{"formula": "BaSrZr2O6", "sg": "Amm2", "xc": "r²SCAN", "computed bandgap [eV]": 3.73}
{"formula": "wurtzite CdS", "sg": "P63mc", "case": "+4.5% shear strain between [0001] and [1-100]", "xc": "PBEsol", "computed smallest direct gap [eV]": 1.033, "observed": "unstrained CdS (P63mc): band gap = 2.4 eV (bulk)"}
{"formula": "MoMn2Ni", "sg": "R-3m", "xc": "PBE", "average volume per atom [Å³/atom]": 12.1}
{"formula": "trigonal Se", "sg": "P3121", "xc": "r²SCAN+D3(BJ)", "average volume per atom [Å³/atom]": 27.0, "observed": "volume = 27.10 Å³/atom (diffraction)"}
{"formula": "Fe6PtNi", "sg": "#123", "case": "+1% (001) biaxial strain", "xc": "PET-OMat-S (machine-learned potential)", "remark": "doubtful: it relaxed to a cell whose proportions differ from the given one's by over 8%", "elastic strain energy [meV per atom]": 0.347, "mean in-plane stress (negative in compression) [GPa]": 0.373}
{"formula": "lonsdaleite elemental silicon", "case": "-0.5% (10-10) biaxial strain", "xc": "spline MEAM (force field)", "remark": "without LO-TO splitting", "top zone-centre optical mode [1/cm]": 514, "observed": "unstrained Si (4-layer polytype, P63/mmc): highest zone-centre phonon = 516 cm⁻¹ (powder, Raman at room temperature)"}
{"formula": "AuAg", "sg": "#6", "case": "+0.75% shear, axes [010] and [001]", "xc": "EAM (force field)", "elastic strain energy [meV per atom]": 0.082, "shear component of the stress tensor [GPa]": 0.208}
{"formula": "beta-plumbous fluoride", "xc": "PET-OMAD-S (machine-learned potential)", "average volume per atom [Å³/atom]": 17.1, "observed": "volume = 18.02 Å³/atom (diffraction)"}
{"formula": "Si5C7", "sg": "Amm2", "case": "at 1 GPa", "xc": "LDA", "remark": "doubtful", "electronic DOS in a window of about ±0.4 eV centered on the Fermi energy [states/eV per atom]": 0.178}
{"formula": "LiSi2", "sg": "P-3m1", "xc": "PBE", "average volume per atom [Å³/atom]": 18.5}
{"formula": "Li6CaCl8", "sg": "#225", "xc": "MACE-MPA-0 (machine-learned potential)", "G_H [GPa]": 17.74, "Hill-averaged Young's modulus [GPa]": 44.50, "elastic tensor component C11 [GPa]": 46.88, "elastic tensor component C12 [GPa]": 21.83, "elastic tensor component C44 [GPa]": 22.40, "ν_H": 0.254}
{"formula": "wurtzite copper monochloride", "sg": "#186", "case": "[1-100] axis strained uniaxially by -1%", "xc": "GFN1-xTB (tight binding)", "elastic strain energy [meV per atom]": 0.234, "uniaxial stress (tension positive) [GPa]": -0.356}
{"formula": "fcc elemental rubidium", "xc": "PET-OMat-S (machine-learned potential)", "bulk modulus B_0 [GPa]": 3, "observed": "Rb (phase not stated): bulk modulus = 2.6 GPa (single crystal, 80 K, derived from single-crystal elastic constants)"}
{"formula": "Ni2NBr", "sg": "#115", "xc": "PET-OMAD-S (machine-learned potential)", "elastic tensor component C11 [GPa]": 44.58, "elastic tensor component C12 [GPa]": 163.3, "elastic tensor component C13 [GPa]": 69.01, "elastic tensor component C33 [GPa]": 170.0, "elastic tensor component C44 [GPa]": 16.84}
{"formula": "alpha-caesium tin iodide", "xc": "r²SCAN", "average volume per atom [Å³/atom]": 48.7, "observed": "CsSnI3 (Pnma): volume = 43.59 Å³/atom (300 K, diffraction)"}
{"formula": "Mg2NiCd2Zn", "sg": "#22", "case": "[100] axis strained uniaxially by +2%", "xc": "r²SCAN", "average volume per atom [Å³/atom]": 17.9}